crystal; symmetry; case; experimental value; method; remark; result
V2CSi; Pmn2_1, No. 31; -; -; MACE-MPA-0 (machine-learned potential); -; "shear modulus (Hill average) 73.24 GPa; Young's modulus (Hill average) 192.5 GPa; Poisson's ratio (Hill average) 0.314; longitudinal speed of sound in a polycrystal 7.299 km/s; transverse speed of sound in a polycrystal 3.802 km/s; elastic Debye temperature 559.0 K"
AlTl2H5; P4/mmm, No. 123; -; -; SCAN; -; energy of formation 0.16 eV per atom
L12 PtFe3; -; (110) in-plane biaxial strain of +1.2%; unstrained PtFe3 (Pm-3m): volume = 12.97 Å³/atom (diffraction); DFT (PBEsol); -; volume 12.6 Å³ per atom
NiSi; P6_3/mmc, No. 194; -; -; hybrid DFT (HSE06); doubtful: it includes the strain energy of another functional's geometry; energy relative to the Pnma structure 528.6 meV/atom
Zn3BeTe4; I-42m, No. 121; -; -; DFT-LDA; -; calculated band gap 1.56 eV
Mg2EuAs2; P-3m1; -; -; PBEsol+D3(BJ)+U; -; volume 23.0 Å³ per atom
Ga2Al2YSr; Imm2, No. 44; -; -; vdW-DF2; -; "density of states within about 0.4 eV of the Fermi level 0.550 states/eV per atom; energy of mixing from SrYAl4 and SrYGa4 in the F-43m structure 1.183 meV/atom"
AlKSe2; I4/mcm, No. 140; -; -; evGW@r²SCAN; -; calculated band gap 5.02 eV
Ca2Mg3InZn4; C222; -; -; PET-OMAD-S (machine-learned potential); -; energy of formation -0.20 eV per atom
AlV2Nb; I4/mmm, No. 139; -; -; PET-OMat-S (machine-learned potential); -; bulk modulus 149 GPa
Zn3MgS2Se2; R3m, No. 160; -; -; MACE-MPA-0 (machine-learned potential); -; energy of formation -0.66 eV per atom
ZnTiZrN; P2/m, No. 10; -; -; DFT-LDA; doubtful: it includes the strain energy of another functional's geometry; energy of formation -1.16 eV per atom
Hg4Be2TeSe5; Cm, No. 8; (001) biaxial strain, ε∥ = -4.5%, ε⊥ = 0; -; DFT (r2SCAN); -; lowest optical phonon at the zone centre (negative if imaginary) 20.34 cm⁻¹
AlGa3P2As2; P3m1, No. 156; +2.4% [1-100] uniaxial strain, lateral dimensions fixed; -; MACE-MPA-0 (machine-learned potential); -; "energy relative to the unstrained cell 5.123 meV/atom; uniaxial stress, positive in tension 3.026 GPa"
MnPt2; Immm; -; -; r²SCAN+rVV10; not the ground state; energy of formation -0.45 eV per atom
NiLa2P2; I4/mmm, No. 139; (100) in-plane biaxial strain of +3%; -; HSE12s; -; lowest optical phonon at the zone centre (negative if imaginary) 67.31 cm⁻¹
TaWTiC3; Imm2, No. 44; -; -; DFT (PBEsol); -; lowest optical phonon at the zone centre (negative if imaginary) 112.3 cm⁻¹
GaMo2C MAX phase; -; ε_[1-100] = +2%, uniaxial; -; LAK; -; density of states within about 0.2 eV of the Fermi level 0.518 states/eV per atom
LiGaSnS4; I-4; -; -; mBEEF; -; energy of formation -0.84 eV per atom
K2GeH6; Fm-3m; -; -; r²SCAN0; -; volume 13.4 Å³ per atom
RuTa2N; P-6m2, No. 187; -; -; hybrid DFT (HSE06); -; volume 13.4 Å³ per atom
LaIn2Ge2; P-3m1; -; -; hybrid DFT (HSE06); -; calculated band gap 0.00 eV
RuPdSrGe2; I-4m2, No. 119; constrained to the SrNiRuGe2 lattice; -; DFT (r2SCAN); -; resistivity at 300 K 17.6 μΩ cm
VAg3S2Se2; Cmm2, No. 35; constrained to the Na3VS2Se2 lattice; -; DFT (r2SCAN); without LO-TO splitting; top optical phonon 448 cm⁻¹
AlGa2InP4; P-42m, No. 111; (001) in-plane biaxial strain of +1%; -; DFT (PBEsol); -; calculated smallest direct gap 1.227 eV
GaIn4P3Sb2; R3m, No. 160; 2 GPa; -; hybrid DFT (HSE06); -; volume 27.3 Å³ per atom
Ga2CuIr2CoTi2; P-4m2, No. 115; -; -; MACE-MPA-0 (machine-learned potential); -; energy of formation -0.58 eV per atom
ScYCa4Se6; C2/m, No. 12; -; -; r²SCAN-L; -; energy of formation -2.04 eV per atom
Al2Ni3PdTi2; P-4m2, No. 115; -; -; hybrid DFT (HSE06); -; volume 13.1 Å³ per atom
Al2B3N5; I-4m2; -1% biaxial strain in the (100) plane; -; DFT-LDA; -; calculated band gap 2.39 eV
CuPt-ordered AlInP2; -; -; Al0.5In0.5P (alloy, F-43m): smallest direct gap = 2.61 eV (film, 6e+17 carriers per cm³, p-type cladding layer in laser structure, photoreflectance); hybrid DFT (HSE06); -; calculated band gap 2.06 eV
hexagonal diamond Si; -; (10-10) in-plane biaxial strain of +1.5%; unstrained Si (Fd-3m): volume = 20.02 Å³/atom (diffraction); DFT (r2SCAN); -; volume 20.6 Å³ per atom